First-principles data

Formula; Symmetry; Method; Volume per atom [Å³ per atom]; lab value
tellurium(IV) oxide; I4₁/a; r2SCAN+rVV10; 16.4; TeO2 (P41212): volume 14.70 Å³/atom (diffraction)